DFT results

* RuFe [Cm, #8], under biaxial strain of +1% in the (001) plane: DFT-PBEsol (remark: doubtful) cell volume per atom 11.9 Å³/atom
* Au2S [Pn-3m, #224], P = 1.5 GPa: DFT-PBEsol (remark: doubtful) a-axis lattice constant 5.243 angstrom, mean nearest-neighbour (NN) spacing 2.270 angstrom, shortest Au–X distance (X in the first shell) 2.270 angstrom, distance from gold to the furthest atom in its first coordination sphere 2.270 angstrom; vs measured: Au2S (Pn-3m) at ambient pressure: a = 5.021 Å (diffraction)
* ordered GaP0.6Sb0.4 [R3m, #160]: PET-OMat-S (machine-learned potential) elastic tensor component C44 30.76 GPa, Voigt-Reuss-Hill Poisson ratio ν_VRH 0.254, Vickers hardness predicted by an empirical model 5.071 GPa, polycrystalline longitudinal sound velocity 4.673 km/s, polycrystalline transverse sound velocity 2.683 km/s, Debye temperature from elastic constants 306.0 K
* CaTe3 [P4/mmm, #123]: DFT (r2SCAN) (remark: doubtful: it includes the strain energy of another functional's geometry) E_f -0.86 eV atom⁻¹
* Nb, P = 4 GPa: DFT-PBE DOS near E_F (about ±0.2 eV) 1.511 states/eV per atom, Fermi velocity averaged over the Fermi surface 5.632 10⁵ m/s
* B1 AlN: PET-OMat-S+D3(BJ) (machine-learned potential) polycrystalline longitudinal sound velocity 11.15 km/s, polycrystalline transverse sound velocity 7.151 km/s, Debye temperature from elastic constants 1161 K; vs measured: AlN (P63mc): longitudinal speed of sound = 10.72 km/s (ceramic, hot pressed, 2 um grains, 1% voids), Debye temperature = 1150 K (298 K); AlN (wurtzite, P63mc): transverse speed of sound = 6333 m/s
* Ta2NbGe6 [C222, #21]: DFT (LDA) cell volume per atom 15.6 Å³/atom
* Cu6FeO4 [P42/nmc]: PBE+U net magnetic moment μ 0.36 Bohr magnetons per atom